Calculated properties

| compound | symmetry | method | remark | result | experimental value |
|---|---|---|---|---|---|
| tephroite (Mn2SiO4) | - | HSEsol | - | shear modulus (isotropic average) 54.3 GPa; orientation-averaged Young's modulus 144 GPa; Poisson's ratio (polycrystalline average) 0.323; elastic stiffness c11 172 GPa; elastic stiffness c12 96.9 GPa; elastic stiffness c13 91.3 GPa | shear modulus = 54.6 GPa (olivine, single crystal, 298 K, Hill average of single-crystal constants, resonance), Poisson's ratio = 0.315 (300 K, isotropic, derived from measured elastic moduli) |
| trirutile CoSb2O6 | - | vdW-DF3-opt2 | - | E_f -1.38 eV/atom | - |
| praseodymium iron phosphide (PrFe4P12) | Im-3, cubic | PBE+U | - | shear modulus (isotropic average) 118 GPa; orientation-averaged Young's modulus 277 GPa; Poisson's ratio (polycrystalline average) 0.171; elastic stiffness c11 297 GPa; elastic stiffness c12 63.9 GPa; elastic stiffness c13 62.3 GPa | - |
| FeGe2 | I4/mcm | r²SCAN0 | - | spin moment of iron 2.88 Bohr magnetons | ordered moment = 1 μB (for Fe, 4.2 K, approximate) |
| KBaB5O9 | P21/c | rev-vdW-DF2 | - | unit-cell parameter a 6.703 Å; cell length b 14.497 Å; lattice constant c 8.412 Å; crystallographic angle β 104.67 ° | - |
| rutile OsO2 | - | RPBE | - | atomic volume 11.1 Å³/atom | volume = 10.75 Å³/atom (diffraction) |
| osmium silicide (Os2Si3) | Pbcn, orthorhombic | optB88-vdW | - | E_f -0.34 eV/atom | formation enthalpy = -49.5 kcal/mol (298 K) |
| herzenbergite (SnS) | - | optB88-vdW | - | longitudinal sound speed 3.37 km s⁻¹; S-wave velocity VS 1.97 km s⁻¹; θD 217 K | longitudinal speed of sound = 3715 m/s (ultrasonic pulse echo), transverse speed of sound = 1701 m/s (ultrasonic pulse echo), Debye temperature = 190 K (effective lattice temperature seen by Sn, high-temperature region, 119Sn Mössbauer recoil-free fraction) |
| CoPS3 | C2/m, monoclinic | PBE0 | - | calculated minimum direct band gap 3.66 eV | - |
| Tl2Cd2(SO4)3 | P2_13, cubic | vdW-DF-cx | - | unit-cell parameter a 10.317 Å | a = 10.421 Å (295 K, diffraction) |
| NaAl11O17 | P63/mmc | r²SCAN | - | cohesive energy 6.29 eV/atom | - |
| spinel NiCr2O4 | Fd-3m, cubic | r²SCAN | in the listed cell's axes, as a mean over any domains of the calculated Imma structure | elastic stiffness c11 258 GPa; elastic stiffness c12 167 GPa; elastic stiffness c13 167 GPa; elastic stiffness c33 258 GPa; elastic stiffness c44 82.1 GPa; elastic stiffness c66 82.1 GPa | C11 = 252 GPa (spinel), C12 = 140 GPa (spinel), C44 = 83.5 GPa (spinel) |
| Sb2O5 | C2/c, monoclinic | rVV10 | - | E_f -1.33 eV/atom | formation enthalpy = -971.9 kJ/mol (298 K) |
| RuIn3 intermetallic | P4_2/mnm, tetragonal | r²SCAN0 | - | unit-cell parameter a 6.973 Å; lattice constant c 7.236 Å | a = 7.003, c = 7.247 Å (diffraction) |
| AgVO2(IO3)2 | Pccn, orthorhombic | PBE0 | - | E_f -0.80 eV/atom | - |
| rhombohedral BiI3 | - | HSE06 | - | unit-cell parameter a 7.749 Å; lattice constant c 22.922 Å | a = 7.5 Å |